Calculated properties

* NbRb3Se2Te2(111) slab in #62: r2SCAN+rVV10 surface energy 0.3 J/m2
* α-GeS, scheme: MBD-FI, parts: layers: HSE06+MBD-FI exfoliation energy in HSE06+MBD-FI 30.3 meV/Å²
* C4Ta2Ti3(31-2) slab in #12: r²SCAN surface energy 2.0 J/m2
* CrMg7O32Sc16 in #215: r²SCAN (remark: the magnetic order is undecided) magnetic moment 0.1 μB/atom
* Tl2Te3 in C2/c: r2SCAN+rVV10 energy of the cheapest swap of two unlike atoms 0.92 eV
* C4O2Zr9(10-11) slab in #165: r²SCAN surface energy 2.0 J/m2
* BaCu2GeS4(10-14) slab in #152: r²SCAN adsorption energy of whole CH4 in r2SCAN -0.20 eV
* GaO6Sr2Ta in #87: r²SCAN density 7.07 g/cm³, energy above competing phases -35 meV/atom, cohesive energy 6.19 eV/atom
* orthorhombic Cu3Ge(021) slab: r²SCAN work function 4.6 eV [expt.: Cu3Ge (Pmmn): work function = 4.47 eV (epitaxial film on sapphire, average value, Kelvin probe force microscopy)]
* TlAgO2 in R-3m: HSE06 calculated least direct gap 0.80 eV, calculated band gap with spin-orbit coupling 0.35 eV, density 8.82 g/cm³, energy above competing phases -15 meV/atom
* In2IrLa(010) slab in #63: r²SCAN work function 3.1 eV
* BiCa5Sn2 in #140: r²SCAN density 4.22 g/cm³
* TmPdGa5 in P4/mmm, (112) surface: r²SCAN (remark: on (112), nearest to Ga and Tm) barrier to splitting adsorbed H2S in r2SCAN 0.35 eV, transition-state energy for splitting H2S in r2SCAN -0.279 eV
* AlB2BiO6 in #5: r2SCAN+rVV10 volume 12 Å³/atom
* Ge2Mn2Tb in #139: r²SCAN (remark: 4f moments left out) magnetic moment 0.0 μB/atom
* Heusler GaNi2Sc(110) slab, spin-restricted: r²SCAN work function 3.9 eV
* CuPt-ordered AlAs2Ga(10-11) slab: r²SCAN (remark: may be polar) surface energy 1.0 J/m2
* InNi3(111) slab in #221: r²SCAN surface energy 1.4 J/m2
* GeIn2Se in #122: r2SCAN+rVV10 volume 29 Å³/atom
* AlGaSb2(11-20) slab in #160: band alignment in G0W0 (on r2SCAN's bands) ionisation energy by G0W0 5.46 eV, electron affinity by G0W0 4.27 eV
* C3H4O2N2 in #15: a fit to the RPA's screening (on r2SCAN's bands) inverse range of the screening 1.39 Å⁻¹
* AlSi2Yb2 in #127: r²SCAN volume 20 Å³/atom [expt.: volume = 19.34 Å³/atom (diffraction)]
* andalusite-type Al2GeO5: HSE06 formation energy -2.6 eV/atom
* orthorhombic Fe3B in Pnma, (011) surface: r²SCAN (remark: on (011), next to B and Fe) energy of N2's fragments side by side in r2SCAN -1.05 eV
* Sr2NbO4 in Cmce: r²SCAN calculated band gap 0.0 eV
* Fe2Ru4Y3 in #2: r²SCAN mean energy of a set of vacancies 2.12 eV
* AlCa3N3 in #176: r²SCAN density 2.81 g/cm³, energy above competing phases 70 meV/atom, cohesive energy 4.60 eV/atom [expt.: AlCa3N3 (monoclinic, P21/c): density = 2.993 g/cm³ (single crystal, calculated from X-ray cell)]
* IrSiV6 in #210: r²SCAN bulk modulus 231 GPa
* beta-Al3Y(0001) slab: r²SCAN work function 4.0 eV
* S2ScTl in #194: r2SCAN, averaged at 300 K, over all directions mean hole mass 0.37 mₑ
* Zr31TiN32 in Pm-3m: PBEsol shear modulus 163 GPa, Young's modulus 407 GPa
* Ba4O10Ti3 in #42, Se interstitial (Se(i)): the study of a defect (r2SCAN, against HSE06's band edges) defect's formation energy in mid-gap, under the growth that favours it 4.33 eV